At the r²SCAN level, Y₂In₃ (P4/mbm, tetragonal) shows an E_f of -0.60 eV atom⁻¹. At the r2SCAN+rVV10 level, ordered CdGeSb₁.₅P₀.₅ (C2, monoclinic) shows an E_f of -0.01 eV atom⁻¹. According to r²SCAN, ScCoGa₄ (Cmcm, orthorhombic) has an E_f of -0.40 eV atom⁻¹. At the r2SCAN+rVV10 level, Na₃Y(CO₃)₃ (Ama2, orthorhombic) shows an E_f of -2.19 eV atom⁻¹. According to r²SCAN, Na₄AlSnSi₂O₈(PO₄) (Cc, monoclinic) (spin-unpolarized) has an E_f of -2.56 eV atom⁻¹. At the r²SCAN level, Cs₄OBr₂ (I4/mmm, tetragonal) shows an E_f of -1.63 eV atom⁻¹. According to r²SCAN, MgPtIn (Pnma) has an E_f of -0.66 eV atom⁻¹. At the HSE level, BaSnS₃ (P2₁2₁2₁, orthorhombic) shows an E_f of -1.25 eV atom⁻¹. At the HSE level, SnGe4O9 (C2) shows an E_f of -1.59 eV atom⁻¹. According to r²SCAN, TlSe-type In₀.₅Ga₀.₅Te (I4/mcm, tetragonal) (spin-unpolarized) has an E_f of -0.25 eV atom⁻¹. According to r²SCAN, ordered MnNiGe₀.₅Si₀.₅ (Pmc2₁, orthorhombic) has an E_f of -0.42 eV atom⁻¹. According to r2SCAN+U, TiSnO₄ (P-42₁m, tetragonal) has an E_f of -2.60 eV atom⁻¹. At the r2SCAN+rVV10 level, Ba₄LaIn₄Bi₅ (P4nc, tetragonal) shows an E_f of -0.89 eV atom⁻¹. At the r²SCAN level, Cu₂ZnSiTeS₃ (Cm, monoclinic) shows an E_f of -0.52 eV atom⁻¹. According to r²SCAN, Bi8Rh8O27 (P-4m2) has an E_f of -1.13 eV atom⁻¹. At the r²SCAN level, kagome-staircase Ni₃V₂O₈ shows an E_f of -1.97 eV atom⁻¹. At the r²SCAN level, 6H-SrMnO3 (P63/mmc) shows an E_f of -2.62 eV atom⁻¹. At the r²SCAN level, UWO₅ (P222₁, orthorhombic) shows an E_f of -2.90 eV atom⁻¹. At the r²SCAN level, La₃B₆C₂N (C2/m, monoclinic) shows an E_f of -0.68 eV atom⁻¹. At the r2SCAN+rVV10 level, B2S3 (P21/c) shows an E_f of -0.48 eV atom⁻¹. When B2S3 (P21/c) is measured, the formation enthalpy is -0.523 eV/atom (monoclinic, 298 K). At the r²SCAN level, LaAuZnP₂ (P3m1, trigonal) shows an E_f of -0.85 eV atom⁻¹. According to r²SCAN, CsCl-type IrGa has an E_f of -0.43 eV atom⁻¹. When it is measured, the formation enthalpy is -86.6 kJ/mol (give or take 0.019, by direct synthesis calorimetry). At the r2SCAN+U level, Mg₂Ga₂Ti₂O₉ (Cc, monoclinic) (spin-unpolarized) shows an E_f of -2.86 eV atom⁻¹. According to r²SCAN, Sr₃Pt₂ (R-3, rhombohedral) has an E_f of -0.81 eV atom⁻¹. According to r2SCAN+rVV10, luzonite-type In₀.₂₅Ga₀.₇₅P has an E_f of -0.44 eV atom⁻¹. At the r2SCAN+rVV10 level, ZnNb₁₂Se₁₆ (P-1, triclinic) shows an E_f of -0.96 eV atom⁻¹. According to r²SCAN, CrCo₆Ga₅ (Cmmm, orthorhombic) has an E_f of -0.14 eV atom⁻¹. According to r²SCAN, Rb2Ta15O32 (R-3) has an E_f of -2.92 eV atom⁻¹. At the r2SCAN+rVV10 level, ordered CdSn₀.₅Ge₀.₅P₂ (I-4, tetragonal) shows an E_f of -0.16 eV atom⁻¹. According to r2SCAN+rVV10, AgNbO3 (C2/m) has an E_f of -2.13 eV atom⁻¹. At the r²SCAN level, Sc3SiS2 (C2/m) shows an E_f of -1.70 eV atom⁻¹. At the r²SCAN level, V₅C₂ (C2/c, monoclinic) shows an E_f of -0.45 eV atom⁻¹.